| Formula | Symmetry | Theory | Remark | Magnetic moment [μB per atom] | observed |
|---|---|---|---|---|---|
| Na2PtAl2 | R-3m | r2SCAN | - | 0.00 | - |
| CaMg15Ge16AsN31 | P1 | r2SCAN | - | 0.00 | - |
| Ti13Ir8Sn3O3 | R-3m | r2SCAN | - | 0.00 | - |
| FeNiSb6 | C2/m | r2SCAN | - | 0.00 | - |
| Y3IrIn5 | P-62m | r2SCAN | - | 0.00 | - |
| Hf2Ti2Nb2CdB10O2 | P-6m2 | r2SCAN | - | 0.00 | - |
| Cs4Ni6BC27Te8 | Pm | r2SCAN | - | 0.00 | - |
| chromium disilicide | I4/mmm | LDA | - | 0.00 | - |
| RbCrTe2 | R-3m | r2SCAN+rVV10 | the magnetic order is undecided | 0.75 | - |
| Sr2Sc2O5 | C2/m | r2SCAN | - | 0.00 | - |
| RbCuS2 | Cmcm | r2SCAN | - | 0.00 | - |
| Zn3AsTe2 | Cmc21 | r2SCAN+rVV10 | - | 0.00 | - |
| CsLa2PaO6 | P-3m1 | HSE06 | - | 0.00 | - |
| Zr5Hg4C2N2 | P-3m1 | r2SCAN | - | 0.00 | - |
| BaCa8La2Y2Hf16Cu6Te13 | P4/mmm | r2SCAN | - | 0.00 | - |
| ordered Mg1.5Hg0.5OF2 | Ibca | HSE06 | - | 0.00 | - |
| AgCd2AlS4 | I-42m | r2SCAN | - | 0.00 | - |
| Ti3Os2Cd2 | I4/mmm | r2SCAN | the magnetic order is undecided | 0.00 | - |
| ThAuIn | F-43m | r2SCANh | - | 0.00 | - |
| iron(II) oxide | Immm | r2SCAN+U | the magnetic order is undecided | 0.00 | - |
| OsIr | R-3m | r2SCAN | - | 0.00 | - |
| MoOsAlSi2 | I4mm | r2SCAN | - | 0.00 | - |
| pyrochlore Lu2V2O7 | - | r2SCANh | - | 0.18 | net moment = 0.176 μB/atom (at 5 K, by magnetisation measurements, on a polycrystal) |
| tellurium disulfide | P-3 | rev-vdW-DF2 | - | 0.00 | - |